Computed values

When Cd4PdSr (P-6m2) is calculated with HISS+SOC, the density of states N(E) averaged over approximately E_F ± 0.2 eV is 0.423 states/eV per atom.
We ran r2SCAN+rVV10 on BaCa2LaNi (P4/mmm) and found that its calculated band gap E_g is 0.00 eV.
We ran DFT (PBEsol) on GaCsBr3 (P-1) and found that its static dielectric constant is 6.0.
We ran DFT (PBEsol) on rocksalt MgSe (Fm-3m) (+1.5% biaxial strain in the (110) plane) and found that its static dielectric constant is 19.3.
When MgSnSeO6 (P312) is calculated with SevenNet-l3i5 (machine-learned potential), the C44 is 33.93 GPa, the ν_VRH is 0.305, the polycrystalline P-wave velocity is 5.918 km s⁻¹, the transverse sound velocity v_t of the polycrystalline aggregate is 3.135 km s⁻¹ and the θ_D from elastic constants is 460.7 K.
We ran DFT (PBEsol) on Au2Ta3 (I4/mmm) and found that its density of states N(E) averaged over approximately E_F ± 0.2 eV is 0.617 states/eV per atom.
We ran DFT (r2SCAN) on BNbO4 (F-43m) (remark: without LO-TO splitting) and found that its highest-frequency Γ mode without LO–TO splitting is 1135 cm^-1.
When Cd2CaGeSi (I4mm) is calculated with HSE12+SOC, the density of states N(E) averaged over approximately E_F ± 0.2 eV is 0.300 states/eV per atom.
We ran hybrid DFT (HSE06) on hexagonal Gd2O3 (P-3m1) (-2.4% biaxial strain in the (10-10) plane) and found that its calculated band gap E_g is 5.29 eV. Experiment gives unstrained Gd2O3 (Ia-3) a band gap of 5.5 eV.
We ran vdW-DF on V5Ag (Cmmm) and found that its density of states N(E) averaged over approximately E_F ± 0.2 eV is 1.024 states/eV per atom.
We ran hybrid DFT (HSE06) on ordered Sr0.75Ba0.25O (Pm-3m) and found that its cell volume per atom is 18.2 Å³ per atom.
When Ta2WSi6 (C222) is calculated with SevenNet-0 (machine-learned potential) (remark: without LO-TO splitting), the highest-frequency Γ mode without LO–TO splitting is 375 cm^-1.
We ran LDA+U on Fe3LiNa2O6 (C2/m) and found that its net magnetic moment μ is 1.25 Bohr magnetons per atom.
When rammelsbergite (NiAs2) is calculated with DFT (r2SCAN), the cell volume per atom is 16.2 Å³ per atom. Measurements on it find a volume of 16.29 Å³/atom (diffraction).
We ran MACE-MPA-0 (machine-learned potential) on LuLaS2 (P4/mmm) and found that its formation energy is -1.95 eV atom⁻¹.
We ran mBEEF on Au3Al (R-3m) and found that its density of states N(E) averaged over approximately E_F ± 0.2 eV is 0.267 states/eV per atom.
We ran rev-vdW-DF2 on Sr2TeBr2 (R-3m) and found that its hole effective mass m_h* harmonically averaged over directions is 0.677 mₑ, its polycrystalline shear modulus in the Voigt-Reuss-Hill approximation is 9.80 GPa, its modulus of elasticity (Hill average) is 24.78 GPa, its C11 is 42.87 GPa and its C12 is 12.20 GPa.
We ran DFT (PBEsol) on AgPd (P4/mmm) (3 + 3 superlattice) and found that its phonon-limited in-plane resistivity ρ_ab at 300 K is 8.701 μΩ cm, its c-axis resistivity due to electron-phonon scattering at 300 K is 10.99 μΩ cm, its λ_e-ph is 0.273 and its mean free path of electrons at 300 K is 15.45 nm.
When TaTiN2 (P-3m1) (on the lattice of HfTaN2) is calculated with LDA+SOC, the density of states N(E) averaged over approximately E_F ± 0.2 eV is 0.609 states/eV per atom and the mean Fermi velocity ⟨v_F⟩ is 3.236 10⁵ m/s.
When Al2AsSb (Pmn21) is calculated with DFT (PBEsol) (remark: without LO-TO splitting), the highest-frequency Γ mode without LO–TO splitting is 352 cm^-1.
We ran HISS on AlGe2Sb (I-42d) (+0.8% biaxial strain in the (001) plane) and found that its calculated band gap E_g is 1.01 eV.
We ran MS2 on HgNaKTe2 (I-4m2) and found that its calculated direct gap E_g,dir is 0.492 eV.
We ran r2SCAN+SOC on YNaO2 (P63/mmc) (+2% uniaxial strain along [11-20]) and found that its cell volume per atom is 14.2 Å³ per atom. As measured, unstrained YNaO2 (C2/c) has a volume of 13.62 Å³/atom (diffraction).
When SnScMg2 (P4/mmm) (at 6 GPa) is calculated with DFT (r2SCAN), the cell parameter a is 4.247 Å, the cell parameter along the c axis is 4.422 Å, the ρ is 4.420 g/cm^3, the avg. NN distance r_NN is 3.003 Å, the min. Mg–1NN distance is 3.003 Å and the longest Mg–neighbour distance in the first coordination sphere is 3.065 Å.